Formula, Symmetry, Case, Method, Remark, Result, experiment
Al4NPAs2, Pm, -, HSE06, -, calculated band gap E_g 0.42 eV, -
orthorhombic calcium dioxide, "Cmcm, No. 63", -, HSE06, -, calculated minimum direct energy gap 5.051 eV, -
tetragonal TiMoGe, "I4/mmm, No. 139", -, MACE-MPA-0 (machine-learned potential), doubtful: the cell is unstable against strain in DFT, arithmetic mean of the Voigt and Reuss shear moduli 45.01 GPa; VRH Young's modulus 124.2 GPa; C11 211.4 GPa; C12 204.2 GPa; C13 100.8 GPa; C33 309.9 GPa, -
B20 PdAl, -, +2% (001) biaxial strain, HSE06, without LO-TO splitting, maximum zone-center phonon frequency (no LO-TO splitting) 330 cm^-1, -
tetragonal Ta2W2Mo, "I4mm, No. 107", -, HSE12s, -, volume per atom 16.4 Å3/atom, -
tetragonal Cu5InAl4, "P4/mmm, No. 123", -, PBEsol, -, lowest zone-centre optic mode frequency (negative when imaginary) 32.77 cm^-1, -
WCo3Si4, R3, -, GFN1-xTB (tight binding), without LO-TO splitting, maximum zone-center phonon frequency (no LO-TO splitting) 425 cm^-1, -
AgInTe2O8, C2/m, +3% biaxial strain in the (001) plane, HSE06, -, volume per atom 18.1 Å3/atom, -
WMoSi2, Imm2, -, PBEsol+DMFT, -, calculated band gap E_g 0.00 eV, -
rhombohedral CaY2SnO6, "R3, No. 146", "+4.5% biaxial strain in (10-10), no Poisson relaxation", r²SCAN, -, strain energy 48.24 meV/atom; mean in-plane stress (negative in compression) 11.25 GPa, -
CdPb2S3, Immm, +1.6% biaxial strain in the (001) plane, SevenNet-l3i5 (machine-learned potential), -, volume per atom 25.4 Å3/atom, -
trigonal Cu3Te2, "P-3m1, No. 164", -, PBEsol, -, D(E) averaged from about 0.2 eV below to about 0.2 eV above E_F 0.329 states/eV per atom; arithmetic mean of the Voigt and Reuss shear moduli 24.50 GPa; VRH Young's modulus 66.90 GPa; C11 104.5 GPa; C12 71.99 GPa; C13 62.72 GPa, -
orthorhombic In2Al2PSb3, "Pmm2, No. 25", -, LDA, -, volume per atom 28.5 Å3/atom, -
cubic TiVZn4, "F-43m, No. 216", -, PBEsol, not the ground state, volume per atom 13.9 Å3/atom, -
VIr3, Pmmn, -, PBEsol, -, volume per atom 13.6 Å3/atom, VIr3 (Pm-3m): volume = 13.85 Å³/atom (diffraction)
rhombohedral Ir3Au, "R-3m, No. 166", +2% (0001) biaxial strain, PBEsol, -, lowest zone-centre optic mode frequency (negative when imaginary) 65.26 cm^-1, -
BaCrNiAs2, I-4m2, +3.6% biaxial strain in the (100) plane, LDA, -, net magnetic moment μ 0.40 μB/atom, -
D022 NbNi3, -, -, HSE06, -, D(E) averaged from about 0.4 eV below to about 0.4 eV above E_F 0.287 states/eV per atom, -
tetragonal YCoAl5, "P4/mmm, No. 123", -, r²SCAN, -, ρ 3.933 g/cm3; average nearest-neighbor distance 2.595 Å; a 4.180 Å; cell parameter along the c axis 6.834 Å; mean Y-site bond distance (CN = 12) 2.978 Å, -
tetragonal vanadium(V) oxide arsenate, "P4/nmm, No. 129", -, r²SCAN, -, directionally averaged hole effective mass (harmonic mean) 1.863 m_0, -
rock-salt SnTe, Fm-3m, -1% biaxial strain in the (111) plane, HSE06, -, calculated band gap E_g 0.00 eV, "unstrained SnTe (NaCl type, Fm-3m): band gap = 0.18 eV (at L)"
hexagonal Zr4AlAsN2, "P-6m2, No. 187", at the lattice parameters of Ti4AlAsN2, MS-B86bl, -, D(E) averaged from about 0.2 eV below to about 0.2 eV above E_F 0.306 states/eV per atom, -
α-cristobalite silicon dioxide, "P41212, No. 92", +1% (110) biaxial strain, r²SCAN, -, strain energy 0.386 meV/atom; mean in-plane stress (negative in compression) 0.424 GPa, -
trigonal Na2LiRhH6, "P-3m1, No. 164", -, TPSS, -, electron effective mass 0.60 m_0, -